[PBE] Ta₅N₆ [No. 193]: volume per atom = 11.2 Å³/atom [experimental value: volume = 10.92 Å³/atom (diffraction)]
[MACE-MPA-0 (machine-learned potential)] CsMgCl₃ (cesium magnesium chloride) [No. 166]: volume per atom = 28.9 Å³/atom